Calculations on Ta6AlSiC4 in P-6m2 with DFT (PBEsol) yield a length of lattice vector a of 3.093 Å and a unit-cell parameter c of 18.60 Å.
With DFT-LDA, we obtain for Bi3 S2 Sb1 Te4 in #8 a length of lattice vector a of 19.42 Å, a lattice parameter b of 4.196 Å, a unit-cell parameter c of 7.253 Å, a mass density of 7.514 g cm⁻³, an average nearest-neighbor distance of 2.880 Å and a lattice parameter β (conventional cell) of 98.21 degrees.
With DFT (PBEsol), we obtain for ordered In₀.₄Ga₀.₆As in #8 a length of lattice vector a of 7.140 Å, a lattice parameter b of 4.126 Å and a unit-cell parameter c of 17.07 Å.
With DFT (PBE), we obtain for ordered Zr₀.₅Ti₀.₅N in #166 a length of lattice vector a of 3.137 Å, a unit-cell parameter c of 15.30 Å, a mass density of 6.380 g cm⁻³, an average nearest-neighbor distance of 2.192 Å and a minimum interatomic distance of 2.168 Å.
With DFT (PBE), we obtain for Nb substituting for Hf in Zr2HfSiO8 in Cmmm (1 in 4) a length of lattice vector a of 6.672 Å, a lattice parameter b of 6.677 Å, a unit-cell parameter c of 6.262 Å, a mean dopant–neighbour distance over the 6 closest atoms of 2.082 Å and a relative change in mean atomic volume of -0.354 %.
Calculations on a substitutional Sb impurity at the Se site in S1 Se1 Ti1 in #187 (1/8 substitution) with PBE+D3(BJ) yield a length of lattice vector a of 3.390 Å, a unit-cell parameter c of 12.09 Å, a mean dopant–neighbour distance over the 3 closest atoms of 2.569 Å and a relative change in mean atomic volume of 2.053 %.
With PBE+D3(BJ), we obtain for a substitutional As impurity at the Se site in Bi1 Sb1 Se1 Te2 in #160 (1/7 substitution) a length of lattice vector a of 4.230 Å, a unit-cell parameter c of 29.65 Å, a mean dopant–neighbour distance over the 6 closest atoms of 2.969 Å and a relative change in mean atomic volume of -0.783 %.
Calculations on ordered AlSe₀.₈₇₅S₀.₁₂₅ in #156 with PBE+D3(BJ) yield a length of lattice vector a of 3.711 Å and a unit-cell parameter c of 32.35 Å.
With DFT (PBEsol), we obtain for a sheet of GeSe a length of lattice vector a of 3.944 Å, a lattice parameter b of 4.067 Å and an out-of-plane distance between the outermost atoms of 2.636 Å.
Calculations on Ge1 N2 O1 Si1 in #9 with DFT-LDA yield a length of lattice vector a of 9.097 Å, a lattice parameter b of 5.616 Å and a unit-cell parameter c of 4.964 Å.
Calculations on a substitutional Mg impurity at the Al site in ordered In₀.₅Ga₀.₂₅Al₀.₂₅N in #6 (1/4 substitution) with DFT (PBE) yield a length of lattice vector a of 5.553 Å, a lattice parameter b of 3.382 Å, a unit-cell parameter c of 5.848 Å, a mean dopant–neighbour distance over the 4 closest atoms of 2.139 Å and a relative change in mean atomic volume of 1.171 %.
With DFT (PBEsol), we obtain for a substitutional Sb impurity at the Te site (site 2 of 3) in ordered Mg₀.₂Hg₀.₈Te in #119 (10% Sb doping) a length of lattice vector a of 4.572 Å, a unit-cell parameter c of 32.72 Å, a mean dopant–neighbour distance over the 4 closest atoms of 2.737 Å and a relative change in mean atomic volume of -0.477 %.
Calculations on a substitutional vanadium impurity at the Ti site in titanium aluminide in #164 (1/18 substitution) with DFT (PBE) yield a length of lattice vector a of 2.946 Å, a unit-cell parameter c of 8.923 Å, a mean dopant–neighbour distance over the 12 closest atoms of 2.853 Å and a relative change in mean atomic volume of -0.740 %.
With DFT (PBEsol), we obtain for a substitutional As impurity at the Se site in Ru1 Se1 Te1 in #31 (1/8 substitution) a length of lattice vector a of 3.856 Å, a lattice parameter b of 6.173 Å, a unit-cell parameter c of 5.091 Å, a mean dopant–neighbour distance over the 4 closest atoms of 2.525 Å and a relative change in mean atomic volume of -0.127 %.
With DFT (PBE), we obtain for a substitutional W impurity at the Nb site in N3 Nb2 Ta1 in #187 (1/8 substitution) a length of lattice vector a of 2.951 Å, a unit-cell parameter c of 8.650 Å, a mean dopant–neighbour distance over the 6 closest atoms of 2.207 Å and a relative change in mean atomic volume of -0.575 %.
Calculations on As1 Ga4 In2 Sb5 in #6 with DFT (r2SCAN) yield a length of lattice vector a of 7.588 Å, a lattice parameter b of 4.387 Å and a unit-cell parameter c of 10.78 Å.
Calculations on La substituting for Hf in monoclinic HfO2 in P21/c (1 in 8) with DFT (PBE) yield a length of lattice vector a of 5.267 Å, a lattice parameter b of 5.266 Å, a unit-cell parameter c of 5.479 Å, a mean dopant–neighbour distance over the 7 closest atoms of 2.419 Å and a relative change in mean atomic volume of 5.875 %.
With DFT-LDA, we obtain for a substitutional As impurity at the Sn site in ordered Sn₀.₁₂₅Ge₀.₈₇₅ in #25 (1/4 substitution) a length of lattice vector a of 4.045 Å, a lattice parameter b of 13.19 Å, a unit-cell parameter c of 7.032 Å, a mean dopant–neighbour distance over the 4 closest atoms of 2.508 Å and a relative change in mean atomic volume of -0.750 %.
In experiments on SrCu2O3 (Cmmm), a = 3.93 Å (290 K, powder X-ray diffraction, on the paper's own axes). With DFT (PBEsol), we obtain for SrCu2O3 in Cmmm a length of lattice vector a of 3.916 Å, a lattice parameter b of 11.46 Å, a unit-cell parameter c of 3.498 Å, a mass density of 5.557 g cm⁻³, an average nearest-neighbor distance of 2.011 Å and a minimum interatomic distance of 1.889 Å.
Calculations on Zr3Ge3N8 in R3 with DFT (PBE) yield a length of lattice vector a of 10.08 Å and a unit-cell parameter c of 6.578 Å.
Calculations on ordered Sn₀.₃₁₂₅Ge₀.₆₈₇₅ in #25 with DFT (PBEsol) yield a length of lattice vector a of 4.208 Å, a lattice parameter b of 16.85 Å and a unit-cell parameter c of 5.954 Å.
Calculations on a substitutional Ga impurity at the Al site (site 2 of 4) in Al2 In1 N3 in #156 (1/12 substitution) with DFT (r2SCAN) yield a length of lattice vector a of 3.245 Å, a unit-cell parameter c of 15.94 Å, a mean dopant–neighbour distance over the 4 closest atoms of 1.995 Å and a relative change in mean atomic volume of 0.509 %.
With DFT (r2SCAN), we obtain for a substitutional Bi impurity at the Sb site (site 1 of 3) in ordered InAs₀.₅Sb₀.₅ in #156 (1/9 substitution) a length of lattice vector a of 4.486 Å, a unit-cell parameter c of 22.03 Å, a mean dopant–neighbour distance over the 4 closest atoms of 2.862 Å and a relative change in mean atomic volume of 0.496 %.
With PBE+D3(BJ), we obtain for a substitutional S impurity at the Te site (site 4 of 4) in Ge2 Ni11 Te4 in #99 (12.5% S doping) a length of lattice vector a of 3.653 Å, a unit-cell parameter c of 18.59 Å, a mean dopant–neighbour distance over the 4 closest atoms of 2.202 Å and a relative change in mean atomic volume of -1.612 %.
Calculations on ordered AlP₀.₇₅As₀.₂₅ in #38 ((001) biaxial strain, ε∥ = -1.2%) with DFT-LDA yield a length of lattice vector a of 3.838 Å, a lattice parameter b of 7.675 Å and a unit-cell parameter c of 11.12 Å.
Calculations on ordered Ga₀.₆Al₀.₄P₀.₆As₀.₄ in #8 with DFT (r2SCAN) yield a length of lattice vector a of 13.00 Å, a lattice parameter b of 3.921 Å and a unit-cell parameter c of 9.601 Å.
Calculations on Co1 Ni3 Si8 in #65 with DFT (PBEsol) yield a length of lattice vector a of 7.585 Å, a lattice parameter b of 10.72 Å and a unit-cell parameter c of 3.798 Å.
With DFT (PBEsol), we obtain for As1 Ga6 N5 in #156 a length of lattice vector a of 3.271 Å and a unit-cell parameter c of 16.69 Å.
Measurements on NaFeO2 (R-3m) find a = 3.03, c = 15.96 Å (F5_1 type). With DFT (PBE), we obtain for alpha-NaFeO2 in R-3m (remark: not the ground state) a length of lattice vector a of 3.056 Å and a unit-cell parameter c of 16.28 Å.
Calculations on Nb1 O4 V1 in #65 with DFT (r2SCAN) yield a length of lattice vector a of 6.677 Å, a lattice parameter b of 6.570 Å, a unit-cell parameter c of 3.018 Å, a mass density of 5.213 g cm⁻³, an average nearest-neighbor distance of 1.987 Å and an average distance from Nb to its 6 nearest neighbors of 1.989 Å.
With DFT (r2SCAN), we obtain for Cl substituting for B in MoAlB MAB phase in Cmcm (1 in 10) a length of lattice vector a of 3.233 Å, a lattice parameter b of 14.25 Å, a unit-cell parameter c of 3.166 Å, a mean dopant–neighbour distance over the 2 closest atoms of 2.170 Å and a relative change in mean atomic volume of 5.197 %.
With DFT (PBE), we obtain for Hf1 Mo1 N2 in #187 a length of lattice vector a of 3.005 Å and a unit-cell parameter c of 5.582 Å.